Relaxed structures from a DFT study of interstitial Ag in YOF (R-3m)

They can include metastable forms and reference structures, such as a clean host or a free molecule. Learned potentials proposed many of the starting structures, and made any amorphous part.

A periodic cell (AgF22O22Y22, charge +1), relaxed in r2SCAN with forces of up to 0.17 eV/Å left:
67
Lattice="7.5924 -6.5752 0 -7.5924 -2.1917 6.2998 -1.8981 -7.6711 -6.2998" pbc="T T T"
F 0 -8.649 -5.617
Y 3.793 -13.144 -4.55
Y -2.001 -9.801 -4.513
Y 1.995 -9.809 -4.509
O -0.005 -10.959 -4.101
O 3.81 -10.95 -3.991
O -1.918 -7.66 -3.99
O 1.913 -7.659 -3.989
O 0 -13.129 -2.286
O -1.891 -9.866 -2.289
O 1.883 -9.878 -2.287
O 5.677 -9.875 -2.311
O -5.696 -9.843 -2.303
O -3.808 -6.573 -2.286
O -0.019 -6.59 -2.314
Y 5.694 -7.682 -1.754
Y -0.1 -4.44 -1.795
Y -3.801 -10.961 -1.73
Y -0.006 -10.958 -1.732
Y 3.789 -10.967 -1.717
Y -5.682 -7.662 -1.717
Y -1.909 -7.671 -1.721
Y 1.896 -7.677 -1.728
F -1.912 -12.054 -0.691
F 1.896 -12.054 -0.661
F -5.596 -11.997 -0.681
F -3.797 -8.777 -0.687
F -0.001 -8.761 -0.692
F 3.793 -8.769 -0.694
F -7.599 -8.729 -0.717
F 1.898 -5.606 -0.68
F -1.929 -5.501 -0.718
F -0.101 -2.13 -0.678
Ag 1.894 -3.291 -0.002
F -1.9 -14.248 0.691
F -0.002 -10.963 0.657
F -3.772 -10.944 0.713
F -5.698 -7.681 0.688
F -1.901 -7.666 0.685
F 1.898 -7.719 0.717
F 5.654 -7.654 0.719
F -3.787 -4.388 0.688
F -0.109 -4.438 0.674
F 3.898 -4.44 0.673
Y -1.895 -12.051 1.714
Y -7.595 -8.766 1.725
Y -3.789 -8.771 1.717
Y -0.016 -8.781 1.714
Y 3.794 -8.773 1.723
Y -5.693 -5.484 1.728
Y -1.899 -5.482 1.727
Y 1.897 -5.596 1.793
O -1.891 -9.87 2.282
O 1.894 -9.891 2.287
O -7.583 -6.564 2.283
O -3.808 -6.576 2.286
O -0.003 -6.596 2.299
O 3.791 -6.589 2.315
O -1.918 -3.285 2.312
O -3.781 -8.782 3.986
O 0.002 -8.755 3.979
O -1.884 -5.489 3.987
O -5.696 -5.488 4.097
Y -3.698 -6.643 4.511
Y -5.697 -3.175 4.506
Y -0.003 -6.574 4.574
F -1.862 -7.697 5.579

A periodic cell (AgF22O22Y22, charge +3), relaxed in r2SCAN with forces of up to 0.11 eV/Å left:
67
Lattice="7.5924 -6.5752 0 -7.5924 -2.1917 6.2998 -1.8981 -7.6711 -6.2998" pbc="T T T"
F -0.041 -8.761 -5.661
F 1.982 -12 -5.566
Y 1.753 -9.828 -4.763
Y 3.776 -13.182 -4.558
Y -1.905 -9.878 -4.538
O 0.037 -10.922 -3.971
O 3.83 -10.667 -3.963
O -1.91 -7.68 -3.993
Ag 3.797 -8.767 -3.151
O -0.016 -13.135 -2.305
O -1.9 -9.886 -2.281
O -5.696 -9.848 -2.268
O 2.13 -9.675 -2.343
O 3.766 -6.867 -2.338
O -3.804 -6.522 -2.337
O -0.052 -6.54 -2.272
O 5.773 -9.925 -2.201
Y -3.8 -10.952 -1.761
Y -5.729 -7.658 -1.768
Y -1.915 -7.69 -1.757
Y -0.03 -10.978 -1.738
Y 0.042 -4.371 -1.711
Y 1.719 -7.557 -1.616
Y 3.895 -11.075 -1.528
Y 5.843 -7.706 -1.54
F -3.801 -8.674 -0.756
F -1.838 -12.071 -0.686
F 1.871 -11.921 -0.732
F 0.026 -8.819 -0.739
F -7.646 -8.74 -0.689
F 2.017 -5.467 -0.7
F -1.901 -5.581 -0.595
F 0.045 -2.196 -0.641
F 3.895 -8.83 -0.525
F -3.893 -10.898 0.522
F -5.689 -7.57 0.592
F -2.014 -14.258 0.697
F -0.024 -10.905 0.734
F -1.869 -7.804 0.729
F 1.841 -7.655 0.682
F 5.75 -7.624 0.745
F 0.055 -4.41 0.685
F -3.789 -4.478 0.753
Y -3.892 -8.651 1.525
Y -1.718 -12.167 1.611
Y -7.632 -8.779 1.707
Y 0.034 -8.748 1.734
Y 1.908 -5.47 1.75
Y 3.803 -8.774 1.757
Y -5.675 -5.461 1.754
Y -1.861 -5.493 1.765
O -5.77 -9.799 2.2
O -2.13 -10.05 2.34
O 1.903 -9.839 2.277
O -7.539 -6.609 2.268
O -3.786 -6.629 2.333
O 0.019 -6.59 2.301
O 3.792 -6.576 2.269
O -1.894 -3.303 2.263
O -0.034 -8.804 3.967
O -5.68 -5.47 3.99
O -1.891 -5.479 4.027
Y -0.006 -6.584 4.546
Y -5.685 -3.272 4.534
Y -3.774 -6.543 4.555
F -1.977 -7.724 5.562
F -3.85 -4.43 5.551

A periodic cell (AgF22O22Y22, charge +3, atomic moments summing to 1.8 μB), relaxed in r2SCAN with forces of up to 0.13 eV/Å left:
67
Lattice="7.5924 -6.5752 0 -7.5924 -2.1917 6.2998 -1.8981 -7.6711 -6.2998" pbc="T T T"
F 0.013 -8.736 -5.609
Y 1.787 -9.929 -4.747
Y 3.796 -13.155 -4.536
Y -1.901 -9.861 -4.542
O 0.02 -10.943 -3.993
O 3.808 -10.815 -3.997
O 2.016 -7.729 -4.002
O -1.878 -7.649 -3.991
Ag 3.806 -8.758 -3.143
O 0.01 -13.13 -2.296
O -5.686 -9.862 -2.262
O -1.881 -9.863 -2.285
O 2.028 -9.789 -2.281
O 5.598 -9.786 -2.283
O 3.805 -6.701 -2.287
O -3.794 -6.557 -2.295
O 0.023 -6.555 -2.293
Y 0.003 -10.958 -1.746
Y -3.786 -10.945 -1.747
Y -5.721 -7.682 -1.745
Y -1.886 -7.68 -1.75
Y 0.025 -4.365 -1.72
Y 3.806 -11.098 -1.538
Y 1.783 -7.587 -1.549
Y 5.827 -7.586 -1.538
F -5.737 -12.102 -0.715
F -1.828 -12.065 -0.706
F 1.88 -12.034 -0.674
F 0.014 -8.783 -0.696
F -7.604 -8.748 -0.675
F -3.78 -8.692 -0.712
F -1.864 -5.463 -0.689
F 1.936 -5.455 -0.691
F 0.007 -2.205 -0.677
F 3.819 -8.755 -0.531
F -3.798 -10.954 0.546
F -1.915 -14.253 0.706
F 0.006 -10.926 0.71
F -5.708 -7.668 0.704
F -1.86 -7.673 0.688
F 1.848 -7.643 0.721
F 5.758 -7.605 0.73
F -3.792 -4.44 0.726
F 0.033 -4.385 0.689
F 3.834 -4.388 0.706
Y -1.763 -12.12 1.563
Y -3.785 -8.609 1.552
Y -7.598 -8.767 1.734
Y 0.017 -8.75 1.76
Y 3.806 -8.763 1.761
Y -5.687 -5.452 1.764
Y -1.851 -5.451 1.759
Y 1.902 -5.482 1.758
O -2.008 -9.917 2.294
O 1.901 -9.845 2.299
O -7.595 -6.578 2.308
O -3.778 -6.575 2.31
O 0.011 -6.578 2.312
O 3.808 -6.575 2.296
O -1.886 -3.271 2.276
O 0.002 -8.764 4.007
O -5.694 -5.483 4.006
O -1.89 -5.462 4.018
Y -3.776 -6.553 4.55
Y 0.016 -6.554 4.556
Y -5.671 -3.272 4.555
F -1.914 -7.648 5.609

A periodic cell (AgF22O22Y22, atomic moments summing to 0.9 μB), relaxed in r2SCAN with forces of up to 0.17 eV/Å left:
67
Lattice="7.5924 -6.5752 0 -7.5924 -2.1917 6.2998 -1.8981 -7.6711 -6.2998" pbc="T T T"
F -0.003 -8.597 -5.602
Y 3.797 -13.16 -4.541
Y -1.961 -9.823 -4.511
Y 1.958 -9.834 -4.51
O 3.807 -10.955 -3.991
O -1.91 -7.669 -3.982
O 1.909 -7.669 -3.991
O -0.004 -10.952 -3.919
O -0.009 -13.148 -2.267
O -1.903 -9.852 -2.26
O 1.911 -9.872 -2.265
O 5.679 -9.87 -2.312
O -5.699 -9.848 -2.302
O -3.809 -6.58 -2.284
O -0.017 -6.581 -2.313
Y 5.689 -7.666 -1.761
Y -0.064 -4.416 -1.793
Y -3.794 -10.954 -1.736
Y -0.003 -10.959 -1.703
Y 3.799 -10.965 -1.725
Y -5.699 -7.67 -1.721
Y -1.906 -7.668 -1.721
Y 1.9 -7.682 -1.737
F -1.917 -12.062 -0.681
F 1.899 -12.061 -0.681
F -5.543 -11.977 -0.697
F -3.809 -8.77 -0.678
F 0.012 -8.754 -0.687
F 3.809 -8.755 -0.689
F -7.605 -8.738 -0.726
F 1.893 -5.655 -0.7
F -1.93 -5.501 -0.728
F -0.156 -2.101 -0.695
Ag 1.896 -3.291 -0.001
F -1.916 -14.263 0.685
F -0.005 -10.956 0.677
F -3.768 -10.941 0.724
F -5.711 -7.687 0.684
F -1.89 -7.672 0.675
F 1.906 -7.706 0.724
F 5.654 -7.642 0.737
F -0.157 -4.464 0.694
F 3.95 -4.478 0.691
F -3.781 -4.381 0.678
Y -1.905 -12.052 1.722
Y -7.6 -8.76 1.733
Y -3.793 -8.774 1.718
Y 0.001 -8.772 1.719
Y 3.796 -8.762 1.729
Y -5.696 -5.483 1.7
Y -1.904 -5.489 1.733
Y 1.895 -5.552 1.789
O -1.889 -9.862 2.281
O 1.903 -9.869 2.265
O -7.61 -6.57 2.26
O -3.796 -6.59 2.257
O 0.001 -6.594 2.3
O 3.78 -6.584 2.324
O -1.912 -3.281 2.313
O -5.695 -5.491 3.915
O -3.789 -8.774 3.979
O 0.012 -8.762 3.973
O -1.889 -5.491 3.985
Y -3.738 -6.62 4.508
Y -5.696 -3.22 4.508
Y -0.004 -6.585 4.568
F -1.861 -7.706 5.56

A periodic cell (AgF22O22Y22, charge +2, atomic moments summing to 0.9 μB), relaxed in r2SCAN with forces of up to 0.12 eV/Å left:
67
Lattice="7.5924 -6.5752 0 -7.5924 -2.1917 6.2998 -1.8981 -7.6711 -6.2998" pbc="T T T"
F -0.001 -8.684 -5.65
Y 3.797 -13.14 -4.552
Y -2.035 -9.784 -4.518
Y 2.024 -9.789 -4.512
O -0.007 -10.956 -4.211
O 3.811 -10.949 -3.997
O -1.918 -7.656 -3.995
O 1.911 -7.657 -3.99
O 0.007 -13.098 -2.299
O -1.871 -9.883 -2.306
O 1.853 -9.89 -2.299
O 5.675 -9.877 -2.306
O -5.692 -9.846 -2.304
O -3.804 -6.569 -2.288
O -0.018 -6.594 -2.314
Y 5.689 -7.686 -1.751
Y -0.131 -4.462 -1.792
Y -3.797 -10.962 -1.73
Y -0.013 -10.955 -1.675
Y 3.786 -10.968 -1.721
Y -5.668 -7.662 -1.724
Y -1.908 -7.675 -1.719
Y 1.889 -7.682 -1.728
F -1.915 -12.054 -0.683
F -5.631 -12.021 -0.654
F -3.782 -8.784 -0.701
F -0.012 -8.755 -0.68
F 3.776 -8.777 -0.705
F -7.594 -8.717 -0.721
F -1.923 -5.503 -0.708
F -0.061 -2.157 -0.656
F 1.9 -12.054 -0.647
F 1.895 -5.568 -0.65
Ag 1.895 -3.29 -0.001
F -0.006 -10.963 0.644
F -0.071 -4.418 0.649
F -1.882 -14.24 0.701
F -3.775 -10.941 0.705
F -5.687 -7.686 0.677
F -1.917 -7.659 0.699
F 1.895 -7.727 0.719
F 5.654 -7.662 0.702
F -3.783 -4.388 0.68
F 3.856 -4.418 0.651
Y -1.892 -12.049 1.717
Y -7.588 -8.761 1.724
Y -3.79 -8.767 1.717
Y -0.03 -8.781 1.721
Y 3.793 -8.785 1.718
Y -5.686 -5.487 1.672
Y -1.902 -5.481 1.728
Y 1.899 -5.634 1.792
O -1.895 -9.873 2.284
O 1.887 -9.92 2.297
O -7.553 -6.553 2.295
O -3.828 -6.559 2.303
O -0.006 -6.595 2.3
O 3.799 -6.596 2.307
O -1.92 -3.288 2.307
O -3.781 -8.787 3.993
O -0.007 -8.749 3.989
O -1.881 -5.484 3.991
O -5.692 -5.488 4.209
Y -3.664 -6.66 4.515
Y -5.7 -3.137 4.506
Y -0.001 -6.562 4.579
F -1.861 -7.687 5.596

A periodic cell (AgF22O22Y22, charge +5), relaxed in r2SCAN with forces of up to 0.15 eV/Å left:
67
Lattice="7.5924 -6.5752 0 -7.5924 -2.1917 6.2998 -1.8981 -7.6711 -6.2998" pbc="T T T"
F 0.019 -8.706 -5.608
Y 1.754 -9.938 -4.828
Y 3.765 -13.209 -4.535
Y -1.895 -9.878 -4.538
O 0.044 -10.928 -3.971
O 3.79 -10.652 -3.99
O 2.163 -7.82 -3.993
O -1.894 -7.656 -3.995
Ag 3.797 -8.766 -3.152
O -0.009 -13.141 -2.306
O -1.89 -9.867 -2.289
O 2.173 -9.713 -2.299
O 5.431 -9.712 -2.311
O 3.805 -6.88 -2.313
O 0.063 -6.58 -2.33
O -3.805 -6.528 -2.318
O -5.712 -9.864 -2.248
Y -3.803 -10.941 -1.789
Y -5.748 -7.686 -1.757
Y -1.881 -7.686 -1.775
Y -0.047 -10.987 -1.747
Y 0.091 -4.408 -1.71
Y 3.798 -11.132 -1.464
Y 1.773 -7.593 -1.487
Y 5.841 -7.595 -1.475
F -1.828 -12.089 -0.751
F -3.796 -8.656 -0.767
F 1.836 -11.994 -0.671
F 0.052 -8.829 -0.731
F -7.67 -8.744 -0.683
F 1.999 -5.463 -0.719
F -1.831 -5.444 -0.719
F -0.017 -2.254 -0.695
F 3.812 -8.765 -0.48
F -3.81 -10.96 0.476
F -1.996 -14.262 0.717
F -0.049 -10.897 0.727
F -5.759 -7.706 0.715
F -1.834 -7.731 0.667
F 1.831 -7.638 0.747
F 0.079 -4.407 0.681
F 3.875 -4.38 0.723
F 5.771 -7.61 0.758
F -3.794 -4.495 0.763
Y -1.771 -12.132 1.484
Y -3.795 -8.593 1.46
Y -7.681 -8.743 1.706
Y 0.049 -8.739 1.744
Y 3.806 -8.784 1.786
Y -5.708 -5.464 1.772
Y -1.842 -5.464 1.754
Y 1.908 -5.478 1.771
O -1.878 -3.287 2.244
O -2.17 -10.012 2.296
O 1.893 -9.858 2.286
O -7.653 -6.57 2.327
O -3.784 -6.622 2.314
O 0.011 -6.586 2.302
O 3.799 -6.591 2.296
O -0.042 -8.799 3.968
O -5.696 -5.494 3.992
O -1.898 -5.463 4
Y -0.007 -6.577 4.525
Y -3.763 -6.517 4.532
Y -5.695 -3.272 4.534
F -3.87 -4.444 5.538
F -1.974 -7.674 5.573

A periodic cell (AgF22O22Y22, charge +4, atomic moments summing to 0.9 μB), relaxed in r2SCAN with forces of up to 0.11 eV/Å left:
67
Lattice="7.5924 -6.5752 0 -7.5924 -2.1917 6.2998 -1.8981 -7.6711 -6.2998" pbc="T T T"
F 1.987 -12.023 -5.569
F -0.013 -8.745 -5.639
Y 1.759 -9.891 -4.794
Y 3.78 -13.196 -4.547
Y -1.899 -9.878 -4.539
O 1.946 -7.69 -4.058
O 0.043 -10.928 -3.971
O 3.818 -10.66 -3.971
O -1.887 -7.664 -3.993
Ag 3.797 -8.767 -3.151
O -0.014 -13.138 -2.302
O -5.703 -9.856 -2.258
O -1.896 -9.876 -2.286
O 2.148 -9.686 -2.327
O 3.776 -6.873 -2.332
O -3.805 -6.524 -2.327
O 0.001 -6.549 -2.29
O 5.649 -9.843 -2.246
Y -3.804 -10.947 -1.775
Y -5.739 -7.674 -1.764
Y -1.9 -7.686 -1.765
Y -0.041 -10.98 -1.743
Y 0.038 -4.374 -1.721
Y 3.837 -11.101 -1.496
Y 1.742 -7.567 -1.544
Y 5.836 -7.642 -1.51
F -3.795 -8.664 -0.761
F -1.84 -12.073 -0.717
F 1.853 -11.951 -0.706
F 0.037 -8.822 -0.734
F -7.653 -8.749 -0.682
F 2.004 -5.46 -0.703
F 0.016 -2.213 -0.664
F -1.871 -5.519 -0.647
F 3.87 -8.807 -0.51
F -3.868 -10.92 0.507
F -5.719 -7.631 0.644
F -2.002 -14.265 0.7
F -0.035 -10.904 0.73
F -1.85 -7.774 0.702
F 1.843 -7.653 0.713
F 0.063 -4.402 0.679
F 5.763 -7.613 0.753
F -3.795 -4.487 0.757
Y -1.74 -12.158 1.541
Y -3.834 -8.625 1.492
Y -7.629 -8.776 1.717
Y 0.044 -8.746 1.74
Y 3.806 -8.778 1.772
Y -5.69 -5.464 1.761
Y -1.851 -5.476 1.76
Y 1.907 -5.474 1.76
O -2.147 -10.039 2.323
O 1.899 -9.849 2.282
O -7.59 -6.601 2.286
O -3.785 -6.627 2.323
O 0.016 -6.588 2.299
O 3.797 -6.581 2.281
O -1.887 -3.294 2.255
O -0.04 -8.798 3.968
O -5.703 -5.486 3.99
O -1.896 -5.473 4.016
Y -0.006 -6.58 4.537
Y -3.777 -6.53 4.543
Y -5.691 -3.272 4.535
F -3.863 -4.441 5.543
F -1.983 -7.702 5.564

A periodic cell (AgF22O22Y22, charge +4, atomic moments summing to 0.9 μB), relaxed in r2SCAN with forces of up to 0.26 eV/Å left:
67
Lattice="7.5924 -6.5752 0 -7.5924 -2.1917 6.2998 -1.8981 -7.6711 -6.2998" pbc="T T T"
F 0.007 -8.831 -5.514
Y 1.993 -9.768 -4.693
Y 3.907 -13.172 -4.569
Y -1.929 -9.845 -4.561
O 3.852 -10.935 -3.988
O 1.96 -7.715 -3.974
O 0.164 -11.071 -3.871
O -1.901 -7.639 -3.93
O 1.85 -14.063 -3.847
Ag 1.867 -12.061 -2.97
O -5.654 -9.927 -2.294
O -1.947 -9.816 -2.31
O 5.809 -9.81 -2.297
O 0.034 -6.606 -2.261
O 1.934 -10.045 -2.111
O -3.919 -6.463 -2.115
Y -3.776 -11.034 -1.751
Y 1.955 -7.698 -1.75
Y 5.739 -7.651 -1.73
Y -1.87 -7.616 -1.679
Y 0.046 -4.376 -1.748
Y -0.194 -10.768 -1.559
Y 4.047 -10.81 -1.646
Y -5.599 -7.948 -1.514
F 0.6 -12.825 -1.044
F 1.926 -5.525 -0.85
F -1.881 -12.066 -0.675
F -5.671 -12.023 -0.682
F -0.007 -8.728 -0.661
F 3.884 -8.742 -0.665
F -1.834 -5.43 -0.65
F -7.566 -8.816 -0.64
F -3.716 -8.782 -0.648
F -0.004 -2.11 -0.638
F -3.944 -4.439 0.606
F 3.822 -4.359 0.587
F -3.742 -10.95 0.667
F 0.106 -10.933 0.702
F -5.614 -7.674 0.739
F 1.989 -7.665 0.672
F 0.112 -4.3 0.663
F -1.861 -14.27 0.773
F -1.8 -7.616 0.755
F 5.669 -7.647 0.829
Y 1.963 -5.446 1.346
Y -1.839 -12.041 1.749
Y -1.953 -5.456 1.737
Y -7.544 -8.783 1.807
Y -3.713 -8.764 1.769
Y 0.051 -8.823 1.78
Y 3.784 -8.787 1.764
Y -5.696 -5.499 1.825
O 0.039 -6.537 2.177
O -1.833 -9.87 2.289
O 1.924 -9.865 2.343
O -7.562 -6.6 2.309
O -3.78 -6.557 2.292
O -1.922 -3.322 2.258
O 0.958 -5.917 3.173
O -3.75 -8.776 4.007
O 0.004 -8.713 4.021
O -5.676 -5.47 4.04
O -1.86 -5.545 4.02
Y -3.771 -6.578 4.52
Y -5.711 -3.301 4.598
Y -0.12 -6.672 4.858
F -1.916 -7.732 5.715

A periodic cell (AgF22O22Y22, charge +2, atomic moments summing to 0.9 μB), relaxed in r2SCAN:
67
Lattice="7.5924 -6.5752 0 -7.5924 -2.1917 6.2998 -1.8981 -7.6711 -6.2998" pbc="T T T"
F -0.061 -8.775 -5.629
Y 3.813 -13.171 -4.563
Y -1.918 -9.889 -4.57
Y 1.886 -9.883 -4.568
O -0.019 -10.962 -4.032
O 3.78 -10.985 -4.044
O -1.908 -7.711 -4.016
O 1.884 -7.691 -4.038
O -0.006 -13.174 -2.325
O -1.924 -9.898 -2.321
O 1.887 -9.884 -2.293
O 5.687 -9.903 -2.306
O -3.807 -6.6 -2.296
O -0.016 -6.588 -2.32
Y -0.001 -10.977 -1.773
Y 3.784 -10.981 -1.766
Y -5.697 -7.701 -1.77
Y -1.907 -7.69 -1.763
Y 1.859 -7.699 -1.772
Y 5.67 -7.712 -1.767
Y -0.006 -4.407 -1.768
Y -3.688 -10.971 -1.6
F -1.878 -12.075 -0.676
F 1.838 -12.118 -0.745
F -7.564 -8.773 -0.706
F -3.84 -8.801 -0.715
F -0.031 -8.781 -0.705
F 3.784 -8.741 -0.741
F -1.855 -5.512 -0.711
F 1.874 -5.442 -0.728
F -0.012 -2.243 -0.718
F -5.667 -12.113 -0.583
F -3.856 -4.395 0.544
F -0.042 -10.984 0.646
F 1.892 -7.631 0.613
F -1.891 -14.284 0.67
F -3.772 -10.944 0.704
F -5.684 -7.678 0.685
F -1.948 -7.71 0.664
F 5.695 -7.746 0.686
F 3.783 -4.466 0.711
F -0.005 -4.387 0.686
Y 3.733 -8.667 1.56
Y -1.765 -5.592 1.605
Y -5.84 -5.522 1.555
Y -1.928 -12.084 1.732
Y -7.612 -8.799 1.727
Y -3.819 -8.784 1.734
Y -0.029 -8.806 1.702
Y 1.895 -5.485 1.73
O 1.848 -9.851 2.213
O -1.92 -9.885 2.285
O -7.6 -6.589 2.283
O 0.022 -6.624 2.26
O 3.793 -6.612 2.291
O -3.786 -6.482 2.284
O -2.018 -3.401 2.287
Ag -3.814 -4.413 3.122
O -3.816 -8.778 3.979
O -0.047 -8.771 4.006
O -1.865 -5.532 4.05
O -5.605 -5.415 3.963
O -3.824 -2.338 3.982
Y 0.004 -6.584 4.564
Y -3.752 -6.717 4.705
Y -5.848 -3.223 4.656
F -1.914 -7.748 5.648

A periodic cell (AgF22O22Y22, charge -1), relaxed in r2SCAN with forces of up to 0.18 eV/Å left:
67
Lattice="7.5924 -6.5752 0 -7.5924 -2.1917 6.2998 -1.8981 -7.6711 -6.2998" pbc="T T T"
F -0.019 -8.75 -5.606
F 1.972 -11.865 -5.508
Y 3.779 -13.114 -4.607
Y -1.969 -9.833 -4.585
Y 1.874 -9.791 -4.571
O -1.952 -7.648 -4.094
O -0.073 -10.944 -4.049
O 3.806 -10.894 -4.022
O -0.072 -6.551 -2.494
O 5.635 -9.777 -2.372
O -3.838 -6.546 -2.371
O -1.922 -9.827 -2.322
O 1.857 -9.821 -2.333
O 0.052 -13.099 -2.224
O -5.721 -9.821 -2.241
Y -0.089 -4.225 -1.863
Y 3.774 -10.914 -1.78
Y -1.92 -7.628 -1.835
Y 1.982 -7.61 -1.776
Y 5.68 -7.62 -1.781
Y -3.822 -10.932 -1.702
Y -0.024 -10.89 -1.749
Y -5.67 -7.639 -1.714
F -0.05 -8.737 -0.769
F 3.802 -8.746 -0.789
F -2.104 -5.521 -0.82
F 0.036 -2.029 -0.843
F -5.718 -12.018 -0.692
F -1.903 -11.992 -0.701
F 1.955 -12 -0.676
F -7.622 -8.756 -0.702
F -3.773 -8.71 -0.721
F 3.107 -6.1 -0.271
Ag 0.337 -6.135 -0.049
F -0.798 -3.832 0.402
F 0.042 -10.884 0.627
F -5.688 -7.645 0.649
F -1.923 -14.201 0.658
F -3.812 -10.912 0.666
F 5.664 -7.7 0.653
F -1.884 -7.627 0.69
F -3.789 -4.299 0.699
F 1.926 -8.012 0.758
Y -1.917 -12.002 1.676
Y -7.604 -8.732 1.664
Y -3.768 -8.715 1.656
Y -5.678 -5.462 1.72
Y 0.02 -8.757 1.756
Y 3.796 -8.772 1.771
Y -1.931 -5.397 1.76
Y 2.102 -5.434 1.807
O -5.684 -9.806 2.232
O -1.864 -9.84 2.218
O -7.608 -6.497 2.176
O 3.857 -6.609 2.341
O -3.791 -6.518 2.261
O 1.895 -9.941 2.39
O 0.015 -6.505 2.37
O -1.965 -3.248 2.439
O -3.732 -8.747 3.806
O -0.002 -8.7 3.971
O -1.917 -5.468 4.046
O -5.679 -5.572 4.053
Y -3.777 -6.614 4.585
Y 0.013 -6.534 4.561
Y -5.692 -3.278 4.58
F -1.873 -7.662 5.601

A periodic cell (AgF22O22Y22, charge +4, atomic moments summing to 0.9 μB), relaxed in r2SCAN with forces of up to 0.22 eV/Å left:
67
Lattice="7.5924 -6.5752 0 -7.5924 -2.1917 6.2998 -1.8981 -7.6711 -6.2998" pbc="T T T"
F 0.068 -8.796 -5.613
Y 1.935 -9.891 -4.566
Y -1.755 -9.848 -4.612
Y 3.945 -13.042 -4.522
O -1.863 -7.687 -4.088
O 0.019 -10.981 -4.019
O 3.84 -10.948 -4.022
O 1.97 -7.686 -3.994
O -1.931 -9.876 -2.363
O -3.803 -6.604 -2.351
O 0.085 -13.194 -2.344
O 1.891 -9.922 -2.323
O 5.741 -9.936 -2.316
O -5.635 -9.799 -2.31
O 0.008 -6.62 -2.345
O 3.866 -6.56 -2.103
Y 3.796 -10.973 -1.757
Y 1.793 -7.781 -1.793
Y 5.851 -7.842 -1.819
Y -1.869 -7.705 -1.815
Y 0.035 -4.433 -1.783
Y 0.004 -10.99 -1.744
Y -5.652 -7.648 -1.681
Y -3.746 -10.771 -1.5
F -1.945 -12.128 -0.757
F -0.001 -8.824 -0.75
F -1.885 -5.567 -0.792
F 1.926 -12.062 -0.687
F -5.614 -12.047 -0.706
F -7.562 -8.788 -0.719
F 3.778 -8.811 -0.718
F 1.845 -5.486 -0.666
F 0.092 -2.223 -0.711
F -3.766 -8.699 -0.621
Ag 3.904 -6.593 -0.026
F -1.837 -7.81 0.618
F -5.676 -7.704 0.647
F 3.774 -4.381 0.644
F -1.815 -14.265 0.679
F -3.746 -10.957 0.732
F -0.008 -10.992 0.653
F 1.882 -7.753 0.689
F -3.712 -4.413 0.653
F -0.103 -4.365 0.715
F -1.879 -1.57 0.784
Y -1.879 -5.729 1.441
Y -1.839 -12.098 1.703
Y -7.53 -8.776 1.698
Y -3.767 -8.816 1.745
Y 0.02 -8.832 1.723
Y -5.698 -5.529 1.681
Y 1.775 -5.436 1.753
Y -3.842 -2.394 1.819
O 3.852 -6.618 2.044
O -1.883 -9.9 2.315
O 1.9 -9.93 2.304
O -3.755 -6.661 2.261
O -7.545 -6.604 2.269
O -0.037 -6.626 2.312
O -2.022 -3.848 2.655
O -1.986 -5.013 3.625
O 0.042 -8.806 4.024
O -5.68 -5.486 3.97
Y -3.817 -6.41 4.445
Y 0.153 -6.635 4.562
Y -5.661 -3.309 4.579
F -1.857 -7.194 5.45
